Calculations on NaLiB2Br8 (Amm2) with PBEsol yield a calculated smallest direct gap of 4.515 eV. With Stillinger-Weber (force field), we obtain for Cd4SSeTe2 (Pm) (under an applied pressure of 1.5 GPa) a volume of 29.0 Å³ per atom. With PBEsol, we obtain for HfZrTi2Si4 (Pm) (+1.5% uniaxial strain along [010]) an energy relative to the unstrained cell of 2.103 meV/atom and a uniaxial stress, positive in tension of 3.017 GPa. With PBEsol, we obtain for AgGaTe2 (silver gallium telluride) (I4/mcm) a formation energy of 0.02 eV per atom. Experiment gives AgGaTe2 (I-42d) a formation enthalpy of -140.2 kJ/mol. With PBE+D3(BJ), we obtain for BiTe (bismuth telluride) (F-43m) a volume of 45.4 Å³ per atom. Measurements on BiTe (P-3m1) find a volume of 33.94 Å³/atom (diffraction). Calculations on ZrS2 (P42/nmc) with LDA yield a calculated band gap of 0.62 eV. In the lab, ZrS2 (P-3m1) shows a band gap of 1.82 eV. With PBEsol, we obtain for intermetallic ZnGaAl (P4mm) a volume of 16.9 Å³ per atom. With LDA, we obtain for GeSi4C (Imm2) (uniaxial [001] strain of +2%) a longest distance from Ge to its first shell of neighbours of 2.334 Å and a mean transverse strain of -0.572 %.